DFT results

Calculations on SrMg7Hg8Cd16Se32 in P-42m with HSEsol yield a V/N of 28.0 A^3/atom.
Calculations on RbBiO2 in C2/c with r2SCAN+rVV10 yield a V/N of 20.5 A^3/atom.
With HSE06, we obtain for Sr2SmNbO6 in P21/c a V/N of 14.4 A^3/atom.
Calculations on Y2Hf2N3 in R-3m with r2SCAN yield a V/N of 15.1 A^3/atom.
Calculations on AgIn2I3 in Pnma with r2SCAN yield a V/N of 38.1 A^3/atom.
When Pb3(PO4)2 (C2/c) is measured, the volume is 13.91 Å³/atom (298 K, diffraction). With HSE06, we obtain for Pb3(PO4)2 in C2/c a V/N of 15.6 A^3/atom.
Calculations on ordered Sr0.2Ca0.8O in R-3m with r2SCAN yield a V/N of 14.4 A^3/atom.
Experimentally, Ba3ZrRu2O9 (P63/mmc) has a volume of 13.76 Å³/atom (diffraction). Calculations on Ba3ZrRu2O9 in P63/mmc with r2SCAN yield a V/N of 13.9 A^3/atom.
With B3LYP, we obtain for Mg8Hg7SiO16 in C2/m a V/N of 13.7 A^3/atom.
With r2SCAN, we obtain for NbWO5 in P-1 (non-spin-polarized) a V/N of 12.3 A^3/atom.
Calculations on perovskite CaZrS3 with r2SCAN yield a V/N of 22.2 A^3/atom.
Calculations on La4As3Se in I4/mmm with r2SCAN+rVV10 yield a V/N of 29.1 A^3/atom.
With r2SCAN, we obtain for Ni21Pb2P6 in Fm-3m (no spin) a V/N of 11.7 A^3/atom.
With B3LYP, we obtain for Cu8Zn16Al7BS32 in I-42m a V/N of 19.8 A^3/atom.
With HSE06, we obtain for BaCa2In6O12 in P-6 a V/N of 13.1 A^3/atom.
With r2SCAN, we obtain for NbGaGe in Cmcm a V/N of 16.3 A^3/atom.
Calculations on WTeO6 in P21/c with r2SCAN+rVV10 yield a V/N of 12.0 A^3/atom.
With r2SCAN, we obtain for Ti4RuHg in P4/mmm a V/N of 16.7 A^3/atom.
Calculations on Y2Si3O3N4 in P21 with r2SCAN+rVV10 yield a V/N of 11.8 A^3/atom.
With r2SCAN+U, we obtain for SrCoRuO5 in C2/c a V/N of 12.9 A^3/atom.
Calculations on AgZnGaSe3 in C2221 with r2SCAN+rVV10 yield a V/N of 23.8 A^3/atom.
Calculations on CaAl4 in I4/mmm with PBEsol yield a V/N of 20.7 A^3/atom.
Calculations on La10MgTi7O30 in P3 with r2SCAN yield a V/N of 12.4 A^3/atom.
With r2SCAN+rVV10, we obtain for CuB11S12O54 in P1 a V/N of 10.7 A^3/atom.
Calculations on Y3Cu11 in Immm with r2SCAN+rVV10 yield a V/N of 15.2 A^3/atom.
Calculations on Ba3NiNb2O9 in P-3m1 with r2SCAN yield a V/N of 13.6 A^3/atom.
In experiments on KOs2O6 (Fd-3m), the volume is 14.25 Å³/atom (diffraction). With r2SCAN+rVV10, we obtain for KOs2O6 in I4122 a V/N of 14.1 A^3/atom.
In experiments on NdTl (Pm-3m), the volume is 28.49 Å³/atom (diffraction). With r2SCAN, we obtain for NdTl in Pm-3m (non-spin-polarized) a V/N of 29.4 A^3/atom.
With r2SCAN, we obtain for HeSr6Pt21Ga36 in P-6 (non-spin-polarized) a V/N of 17.6 A^3/atom.
With r2SCAN, we obtain for ScTiO in P3m1 a V/N of 13.7 A^3/atom.
Calculations on ZnSnBiAs in Cc with r2SCAN+rVV10 yield a V/N of 29.1 A^3/atom.
With r2SCAN+rVV10, we obtain for ordered CuInSe0.5S1.5 in C2 a V/N of 21.7 A^3/atom.